Fe₂PtNi₂ (Cm, #8) ((001) biaxial strain, ε = +1.5%) was studied in DFT-PBEsol, where its net magnetic moment μ equals 1.39 μ_B/atom.
Within PET-OMat-S+D3(BJ) (machine-learned potential), ordered AlAs₀.₅Sb₀.₅ (R3m, #160) (strained +1.5% in shear between [1-100] and [0001]) (remark: without LO-TO splitting) is found to have an ω_max(Γ) of 365 cm-1.
BaDyFe4O7 (P21) was studied in PBE+U, where its lattice parameter a equals 6.355 angstrom, its unit cell dimension b equals 9.240 angstrom, its lattice parameter c equals 6.378 angstrom and its β (conventional cell) equals 91.30 degrees.
ordered Ga₀.₅Al₀.₅As (P3m1, #156) (under 0.5 GPa) was studied in PBE+D3(BJ), where its volume per atom equals 22.8 Å^3/atom.
Within DFT-PBEsol, α-gallium (ε_[010] = +2.4%, uniaxial) (remark: doubtful) is found to have a strain energy of 3.965 meV/atom.
Within DFT (LDA), ZrWSn₂S₄ (P-6m2, #187) (remark: doubtful: it includes the strain energy of another functional's geometry) is found to have a formation energy per atom of -0.91 eV per atom.
Within DFT-PBE, ordered AlP₀.₅As₀.₅ (Pmn2₁, #31) is found to have a volume per atom of 22.2 Å^3/atom.
zinc germanium nitride (R3m, #160) (under 2.5 GPa) was studied in PET-OMat-S (machine-learned potential) (remark: without LO-TO splitting), where its ω_max(Γ) equals 744 cm-1. Experiment gives ZnGeN2 (Pna21) at ambient pressure a highest zone-centre phonon of 785.9 cm⁻¹ (single crystal, polarized micro-Raman).